DFT results

Within r2SCAN meta-GGA, Tc3Al (P4/mmm) is found to have a K$_0$ of 258 GPa.
cesium bromodiiodide (Pmn2$_1$, #31) was studied in HSE06 hybrid DFT, where its E$_{form}$ equals -1.0 eV/atom.
Within r²SCAN+rVV10, AgBiCl4 (I41/a) is found to have an E$_{form}$ of -1.0 eV/atom.
Na$_2$(OH)$_2$·3H$_2$O (P2, #3) was studied in r²SCAN+rVV10, where its E$_{form}$ equals -1.2 eV/atom.
CuAl2-type dimanganese boride was studied in r2SCAN meta-GGA, where its crystallographic density D$_x$ equals 7.30 g/cc, its formation energy with respect to competing phases equals 40 meV per atom, its cohesive energy E$_c$ equals 4.49 eV/atom and its density of states at the Fermi level equals 0.30 per eV per atom. When it is measured, the density is 7.18 g/cm³ (tetragonal, theoretical density from lattice).
YNi$_2$Ge$_2$As (I4/mmm, #139) (no spin) was studied in r2SCAN meta-GGA, where its mean atomic volume equals 16 Å^3/atom.
TaIrGa (P6$_3$/mmc, #194) was studied in GGA-PBE, where its E$_{form}$ equals -0.5 eV/atom.
Within HSE06 hybrid DFT, RhSeI (P6$_3$mc, #186) is found to have a theoretical min. direct gap of 1.51 eV.
Within r2SCAN meta-GGA, CsCaBi (P6$_3$/mmc, #194) is found to have a mean atomic volume of 49 Å^3/atom.
Within r2SCAN meta-GGA, Na2MgSnGe4 (I-42d) is found to have a mean atomic volume of 24 Å^3/atom.
Li$_3$EuBe$_2$Ge$_2$ (R$\bar{3}$m, #166) was studied in r²SCAN+rVV10, where its K$_0$ equals 47 GPa.
Cr(SO$_4$)(OH) (C2/c, #15) was studied in GGA-PBE, where its net magnetic moment μ equals 0.0 Bohr magnetons per atom.
Zr$_5$Nb$_9$C$_4$ (P4mm, #99) was studied in r2SCAN meta-GGA, where its E$_{form}$ equals -0.4 eV/atom.
Sr3AsBr3 (Pm-3m) was studied in GGA-PBE, where its net magnetic moment μ equals 0.0 Bohr magnetons per atom.
Within r2SCAN meta-GGA, Na$_2$RuTaO$_6$ (P2$_1$/c, #14) is found to have a mean atomic volume of 11 Å^3/atom.
Within QSGW with the vertex, LaTeBr (P4/nmm) is found to have an E$_g$ (QSGW with vertex corrections) of 1.57 eV and a minimum vertical gap E$_g$,dir at the vertex-corrected QSGW level of 1.57 eV.
LiCuO$_2$ (R$\bar{3}$m, #166) was studied in HSE06+D3, where its net magnetic moment μ equals 0.0 Bohr magnetons per atom.
Within r2SCAN meta-GGA, Co$_2$AlSi$_2$ (P$\bar{3}$m1, #164) is found to have a crystallographic density D$_x$ of 5.55 g/cc, a cohesive energy E$_c$ of 4.93 eV/atom and a density of states at the Fermi level of 0.28 per eV per atom.
CuMn$_2$Cl$_6$ (C2/m, #12) was studied in GGA-PBE, where its net magnetic moment μ equals 0.0 Bohr magnetons per atom.
CaDyV2O6 (P21) was studied in r²SCAN+U (remark: 4f levels left out), where its theoretical band gap equals 0.6 eV.
Within r2SCAN meta-GGA, alpha-copper indium diselenide is found to have a mean atomic volume of 25 Å^3/atom. When CuInSe2 (I-42d) is measured, the volume is 24.30 Å³/atom (293 K, diffraction).
hafnium(IV) nitride (P$\bar{4}$3m, #215) was studied in GGA-PBE, where its mean atomic volume equals 17 Å^3/atom. Experiment gives Hf3N4 (I-43d) a volume of 10.75 Å³/atom (diffraction).
Within r2SCAN meta-GGA, sodium zinc fluoride (R3, #146) is found to have a crystallographic density D$_x$ of 4.07 g/cc, a formation energy with respect to competing phases of 17 meV per atom and a cohesive energy E$_c$ of 3.79 eV/atom.
Within AFQMC on cohesion (against r²SCAN), LiBeP (P4/nmm, #129) is found to have an AFQMC correction to the cohesive energy of -0.01 eV/atom.